Simulation summary

Q: What does vdW-DF-cx give for Zr2SnBaO6 (P4/mmm, tetragonal) (same cell size and shape as PbSnZr2O6)?
A: The calculated direct gap Eg,dir is 3.144 eV.

Q: What does PBE0@PBE give for SnSi5 (Imm2, orthorhombic)?
A: The calculated direct gap Eg,dir is 1.714 eV.

Q: What does HSE06 give for C (Fd-3m)?
A: The calculated direct gap Eg,dir is 6.983 eV.
Experiment gives it a smallest direct gap of 7.35 eV (diamond).

Q: What does r²SCAN0 give for GeSi5 (C2/m, monoclinic) (-4.5% strain applied along the [010] axis)?
A: The calculated direct gap Eg,dir is 1.615 eV.

Task: estimate the PBEsol0 result for SiGe3 (P3m1, trigonal) (ε_biax = -0.75% in the (0001) plane).
Answer: calculated direct gap Eg,dir 1.774 eV

Task: estimate the HSE06 result for Al3B3N5P (P3m1, trigonal).
Answer: calculated direct gap Eg,dir 1.948 eV

Q: What does HSE06@PBE give for NbYO4 (P21, monoclinic) (-3% biaxial strain in (001), no Poisson relaxation)?
A: The calculated direct gap Eg,dir is 4.754 eV.
Experimentally, unstrained NbYO4 (monoclinic fergusonite, C2/c) has a band gap of 4.56 eV (powder, 300 K, diffuse reflectance).

Task: estimate the PBE0 result for InBNP (P3m1, trigonal) (same cell size and shape as GaBNP).
Answer: calculated direct gap Eg,dir 1.970 eV

Q: What does PBE0@PBE give for trirutile MgSb2O6 (ε_biax = -1.5% in the (001) plane)?
A: The calculated direct gap Eg,dir is 3.620 eV.
Experiment gives unstrained MgSb2O6 (P42/mnm) a band gap of 4.05 eV (powder, UV-vis diffuse reflectance).

Q: What does LDA give for AsTaF8 (Cmmm, orthorhombic) (at p = 1.5 GPa)?
A: The calculated direct gap Eg,dir is 2.620 eV.

Q: What does r²SCAN+rVV10 give for GaScS3 (P3m1, trigonal) (at p = 1 GPa)?
A: The calculated direct gap Eg,dir is 1.706 eV.

Q: What does HSE06@PBE give for SnGeSi8C10 (Pm, monoclinic) ([001], [010] shear strain component = +3.6%)?
A: The calculated direct gap Eg,dir is 2.015 eV.